First-principles data

According to r²SCAN, quasi-harmonic to first order, orthorhombic barium yttrium oxide in Pnma, orthorhombic has a mean linear thermal expansion coefficient at room temperature from r2SCAN of 9.6 ppm/K, a r²SCAN mean coefficient of linear thermal expansion (CLTE) between 300 and 1000 K of 10.6 ppm/K, an average Grüneisen parameter at room temperature (r2SCAN) of 1.55 and an isochoric temperature derivative of pressure at room temperature from r2SCAN of 3.47 MPa/K. In experiments on BaY2O4 (Pnma), the linear thermal expansion coefficient is 10.8 10⁻⁶/K (polycrystal, 88% dense, 300 to 1000 K, dilatometry). According to DFT (r2SCAN), cubic U3Fe6Ge2 in Im-3m, cubic has a calculated VBM–CBM gap of 0.00 eV. At the the study of doping limits (r²SCAN, against HSE06's band edges) level, tetragonal spinel zinc germanate shows a Fermi-level limit for hole doping, measured upward from the top of the valence band of 1.48 eV and an n-type Fermi-level limit below E_C of -0.26 eV. At the the study of a defect (r²SCAN, along one configuration coordinate) level, Fe on Ga's site in beta-Ga2O3 in C2/m shows a FWHM of the defect emission band at room temperature of 0.53 eV and a defect electron-phonon coupling strength (Huang-Rhys S) of 8.8.